Q: What does PET-OMat-S (machine-learned potential) give for a neutral Ge-on-Mg antisite in cubic CoRuMgGe (F4̄3m) (32-atom supercell, referenced to the pure elements)?
A: The defect formation energy is -0.74 eV.

Task: estimate the r2SCAN result for Hg substituting for Cd in Cd2Si2PAs3 (C2) (1 in 8).
Answer: lattice constant a 12.24 Å, lattice constant b 5.882 Å, lattice constant c 5.843 Å, mean distance from the doped site to its 4 nearest neighbours 2.634 Å and change in volume per atom 0.026 %

Task: estimate the r2SCAN result for a (010) slab of Co₅Fe (approximately 10 Å thick).
Answer: net moment 2.02 μB per atom

Q: What does HSE06 give for a neutral Co vacancy in RuCo2Al3 (P4/mmm) (24-atom cell, from the pure elements) (remark: doubtful: it includes the strain energy of another functional's geometry)?
A: The defect formation energy is 1.29 eV.

Task: estimate the HSE06 result for the (112̄0) face of rhombohedral Ge₅SSe₃Te (R3m) (thickness t = 5.9 Å).
Answer: ionization potential 5.35 eV

Task: estimate the PBEsol result for a neutral Ti vacancy (site 2 of 2) in Ta2Ti3C5 (R-3m) (40-atom cell, from the pure elements).
Answer: defect formation energy 7.93 eV

Task: estimate the LDA result for TaW4 (I4/m) (remark: doubtful: it includes the strain energy of another functional's geometry).
Answer: energy of formation -0.06 eV per atom

Task: estimate the r2SCAN result for a Re dopant on a Nb site in anti-NiAs-type niobium nitride (on 1 of 18 sublattice sites).
Answer: density of states within about 0.4 eV of the Fermi level 0.156 states/eV per atom

Task: estimate the r2SCAN result for the (010) face of monoclinic CaP₄ (P2₁/c) (thickness t = 7.7 Å).
Answer: electron affinity 3.55 eV

Q: What does r²SCAN+rVV10 give for the (001) face of orthorhombic VPbO₃Cl (Pnma) (thickness t = 10.7 Å)?
A: The electron affinity is 5.48 eV.

Q: What does MACE-MPA-0 (machine-learned potential) give for V substituting for Pt (next to 6 Se) in PtSeTe (C2/m) (1 in 12) (remark: doubtful: it includes the strain energy of another functional's geometry)?
A: The substitution energy is -0.23 eV.

Q: What does LDA give for the (11-20) surface of SrAl (R-3m) (4.5 Å film)?
A: The density of states within about 0.2 eV of the Fermi level is 1.134 states/eV per atom.

Task: estimate the r2SCAN result for a neutral Ti vacancy in TiCoAl5 (P4/mmm) (28-atom cell).
Answer: density of states within about 0.4 eV of the Fermi level 0.363 states/eV per atom

Q: What does SG4 give for tetragonal Mo₅Nb₂Ti (I4/mmm)?
A: The calculated band gap is 0.00 eV.

Task: estimate the PBEsol result for the (010) face of orthorhombic NiCrP (Pnma) (thickness t = 5.2 Å) (remark: not the ground state).
Answer: surface energy 2.25 J/m²

Q: What does PBEsol give for Co9B2Si4 (I-42m)?
A: The density of states within about 0.4 eV of the Fermi level is 0.842 states/eV per atom, the spin polarisation near the Fermi level is -10.89 % and the largest spin moment on one atom is 0.287 μB.

Q: What does HISS give for the (101) face of tetragonal GaZn₄Ba₅ (P4/mmm) (thickness t = 11.7 Å)?
A: The calculated band gap is 0.00 eV.

Task: estimate the PBEsol result for Sc4CBiPb (Cmcm) (remark: doubtful: it relaxed to a cell whose proportions differ from the given one's by over 8%).
Answer: volume 21.1 Å³ per atom

Task: estimate the PBEsol+DMFT result for monoclinic RuFe₂CrNb₂ (C2/m).
Answer: largest lasting moment of a d shell in the paramagnet 0.541 μB, largest instantaneous moment of a d shell 2.004 μB and mass enhancement of the quasiparticles 1.462

Task: estimate the PBEsol result for the (001) face of monoclinic MoCsO₃ (P2₁/m) (thickness t = 14.2 Å).
Answer: surface energy 0.09 J/m²

Task: estimate the r2SCAN result for a neutral vacancy on the Te sublattice in monoclinic AuCsTe₂Se (C2/c) (periodic cell with 40 atoms).
Answer: mean outward shift of the defect site's first shell of neighbours -0.606 Å and largest shift of a host atom 1.602 Å

Q: What does vdW-DF-C09 give for monoclinic BiMgS₂Br (C2/m)?
A: The calculated smallest direct gap is 2.250 eV.

Q: What does r2SCAN give for hexagonal CsVCl3 (P63/mmc) (remark: not the ground state)?
A: The volume is 28.3 Å³ per atom.
As measured, CsVCl3 (P63/mmc) has a volume of 26.79 Å³/atom (diffraction).

Q: What does PBEsol+D3(BJ) give for the (100) face of tetragonal AlSb (aluminum antimonide) (P4₂/mnm) (thickness t = 11.2 Å) (remark: doubtful: it includes the strain energy of another functional's geometry)?
A: The surface energy is 0.56 J/m².

Q: What does TASK give for a Te dopant on a Se site (site 3 of 4) in triclinic ordered Sn₀.₅Ge₀.₅Se₂ (P1) (on 1 of 24 sublattice sites)?
A: The calculated widest gap near the Fermi level is 2.230 eV and the calculated gap between filled and empty levels is 2.230 eV.

Task: estimate the LDA result for Mo substituting for W in WN2 (Fd-3m) (1 in 8).
Answer: calculated widest gap near the Fermi level 0.605 eV and calculated gap between filled and empty levels 0.605 eV

Q: What does PBEsol give for a Nb dopant on a Ti site in hexagonal Sn₃TiSr (P6₃/mmc) (on 1 of 6 sublattice sites)?
A: The density of states within about 0.4 eV of the Fermi level is 0.569 states/eV per atom.

Task: estimate the r²SCAN+rVV10 result for rhombohedral Cu₃CaSiGe₃O₁₂ (R3̄).
Answer: largest spin moment on one atom 0.686 μB and energy of mixing from CaCu3Ge4O12 and CaCu3Si4O12 in the Im-3 structure 5.782 meV/atom

Q: What does BEEF-vdW give for monoclinic ZnHgCdS₃ (P2₁)?
A: The calculated band gap is 0.94 eV.

Q: What does optB88-vdW give for the (100) surface of Ir5Co4 (I4/mmm) (7.8 Å film) (remark: not the ground state)?
A: The net moment is 0.79 μB per atom.

Task: estimate the LDA result for the (001) surface of ScPdGa (Pnma) (15.0 Å film).
Answer: density of states within about 0.2 eV of the Fermi level 0.773 states/eV per atom

Q: What does HSE12s give for the (100) face of orthorhombic CoIr₃ (Imm2) (thickness t = 6.7 Å) (remark: doubtful: it includes the strain energy of another functional's geometry)?
A: The surface energy is 2.95 J/m².